silver beryllium tin selenide (Ag2BeSnSe4) (space group I-42m) by r2SCAN -> minimum site-exchange energy of two unlike atoms 0.57 eV
ytterbium silicide (Yb5Si3) (space group P63/mcm) by r2SCAN -> enthalpy of formation -0.61 eV/atom [experiment: formation enthalpy -386.4 kJ/mol (298 K, Knudsen effusion mass spectrometry and weight loss)]
OsAsSe (space group P21/c) by r2SCAN -> enthalpy of formation -0.30 eV/atom
Co-Al compound Co5Al6 (space group Immm) by PBEsol -> bulk modulus K 171 GPa
Sn8Po(CN)(SCN)7F8 (space group Cm) by r2SCAN+rVV10 -> total magnetic moment per atom 0.00 μB/atom
Al3AsTe3 (space group Cm) by r2SCAN+rVV10 -> mass density 4.46 g/cm^3, energy relative to competing phases 23 meV/atom, cohesive energy 3.64 eV/atom
Tb2Ir2Hg (space group C2/c), (11-1) surface by PBEsol -> workfunction 3.65 eV
Sr2ZnAsP (space group Cmc21) by DD-r2SCANH with spin-orbit coupling -> lowest direct band-to-band transition energy minus band gap in DD-r2SCANH 0.00 eV
α′-gallium sesquisulfide (space group Cc), copper at an interstitial site by r2SCAN (remark: may include the filling of a band) -> binding energy (BE) of one additional Cu atom -1.33 eV
Nb-Ru-Pd compound Nb6RuPd (space group Pm-3) by r2SCAN -> total magnetic moment per atom 0.00 μB/atom
Pt-Zn-Al compound Pt4Zn3Al (space group I4/mmm), (116) surface plane by r2SCAN -> workfunction 4.75 eV
K3Tl(TeO3)2 (space group P-3) by r2SCAN -> total magnetic moment per atom 0.00 μB/atom